{"compound": "copper(I) ferrite", "space_group": "P42/mmc, tetragonal", "method": "HSE06 hybrid DFT", "volume [Å³/atom]": 14.3, "lab value": "CuFeO2 (R-3m): volume = 11.41 Å³/atom (diffraction)"}
{"compound": "Ba2FeRh4B4", "space_group": "Fmmm", "method": "r2SCAN meta-GGA", "volume [Å³/atom]": 15.0}
{"compound": "Pt2TeSe4", "space_group": "C2/m, monoclinic", "system": "spin-paired calculation", "method": "r2SCAN+rVV10", "volume [Å³/atom]": 22.7}
{"compound": "VO2(M1)", "space_group": "P21/c", "method": "r2SCAN+U", "volume [Å³/atom]": 9.9, "lab value": "volume = 9.79 Å³/atom (diffraction)"}
{"compound": "copper thorium oxide (Cu2ThO4)", "space_group": "I41/a, tetragonal", "method": "r2SCAN meta-GGA", "volume [Å³/atom]": 11.9}
{"compound": "cadmium iron molybdenum oxide (CdFe2Mo2O10)", "space_group": "P21/c, monoclinic", "method": "r2SCAN+U", "volume [Å³/atom]": 12.9}
{"compound": "tantalum manganese silicide (Ta2Mn3Si)", "space_group": "P63/mmc, hexagonal", "method": "r2SCAN meta-GGA", "volume [Å³/atom]": 13.5}
{"compound": "strontium nickel oxide (SrNiO2)", "space_group": "Cmcm, orthorhombic", "method": "r2SCAN+U", "volume [Å³/atom]": 13.8, "lab value": "volume = 14.34 Å³/atom (diffraction)"}
{"compound": "copper zinc tin oxide (Cu2ZnSnO4)", "space_group": "C2/c, monoclinic", "method": "r2SCAN+rVV10", "volume [Å³/atom]": 12.2}
{"compound": "hafnium ruthenium selenide (HfRu2Se6)", "space_group": "Pmn21, orthorhombic", "method": "r2SCAN+rVV10", "volume [Å³/atom]": 20.4}
{"compound": "C14 TiMn2", "method": "DFT (PBEsol)", "volume [Å³/atom]": 12.2, "lab value": "volume = 13.38 Å³/atom (diffraction)"}
{"compound": "cesium cobalt oxide (Cs2CoO3)", "space_group": "Cmce, orthorhombic", "method": "r2SCAN meta-GGA", "volume [Å³/atom]": 21.6}
{"compound": "VCuSi2", "space_group": "I4/mmm", "method": "r2SCAN meta-GGA", "volume [Å³/atom]": 12.2}
{"compound": "barium hafnium tin telluride (BaHfSnTe5)", "space_group": "P1, triclinic", "method": "r2SCAN meta-GGA", "volume [Å³/atom]": 36.4}
{"compound": "Ag11Mg11Fe3AlO3F39", "space_group": "P1, triclinic", "method": "r2SCAN meta-GGA", "volume [Å³/atom]": 12.0}
{"compound": "PO2", "space_group": "Cm, monoclinic", "method": "r2SCAN+rVV10", "volume [Å³/atom]": 12.4}
{"compound": "Zr-Fe-Cu compound ZrFe2Cu", "space_group": "Cmcm, orthorhombic", "method": "r2SCAN meta-GGA", "volume [Å³/atom]": 14.6}
{"compound": "lanthanum nickel arsenide (La5Ni2As)", "space_group": "C2/c, monoclinic", "method": "r2SCAN meta-GGA", "volume [Å³/atom]": 27.8}
{"compound": "ScP3N6", "space_group": "Pca21", "system": "no spin", "method": "r2SCAN+rVV10", "volume [Å³/atom]": 11.6}
{"compound": "manganese platinum boride (MnPt2B)", "space_group": "R3m, rhombohedral", "method": "r2SCAN meta-GGA", "volume [Å³/atom]": 13.4}
{"compound": "lanthanum(III) fluoride", "space_group": "Fm-3m, cubic", "method": "r2SCAN meta-GGA", "volume [Å³/atom]": 12.3, "lab value": "LaF3 (P-3c1): volume = 13.80 Å³/atom (diffraction)"}
{"compound": "CoGeNS2", "space_group": "P-3m1", "method": "r2SCAN+rVV10", "volume [Å³/atom]": 13.9}
{"compound": "Y2Mn2O5", "space_group": "Cmcm", "method": "r2SCAN+U", "volume [Å³/atom]": 12.6}
{"compound": "CuTiSbS4", "space_group": "I-42d, tetragonal", "method": "r2SCAN+rVV10", "volume [Å³/atom]": 19.8}
{"compound": "PtO2(NO2)(NO3)", "space_group": "P312, trigonal", "method": "r2SCAN+rVV10", "volume [Å³/atom]": 12.3}
{"compound": "half-Heusler ZrNiGe", "method": "r2SCAN meta-GGA", "volume [Å³/atom]": 16.7}
{"compound": "palladium carbide (Pd3C2)", "space_group": "P31m, trigonal", "method": "r2SCAN meta-GGA", "volume [Å³/atom]": 13.3}
{"compound": "L21 Fe2CrGa", "space_group": "Fm-3m", "method": "DFT (PBEsol)", "volume [Å³/atom]": 11.0, "lab value": "volume = 12.35 Å³/atom (diffraction)"}
{"compound": "W-Ga compound WGa", "space_group": "Fd-3m, cubic", "method": "r2SCAN meta-GGA", "volume [Å³/atom]": 15.2}
{"compound": "Cs4(CN)Br3", "space_group": "Aem2, orthorhombic", "method": "r2SCAN meta-GGA", "volume [Å³/atom]": 35.6}
{"compound": "lanthanum tin oxide (La2SnO4)", "space_group": "P21/c, monoclinic", "method": "r2SCAN+rVV10", "volume [Å³/atom]": 17.6}
{"compound": "actinium iron silicide (Ac2Fe3Si4)", "space_group": "Cmcm, orthorhombic", "method": "r2SCAN meta-GGA", "volume [Å³/atom]": 19.1}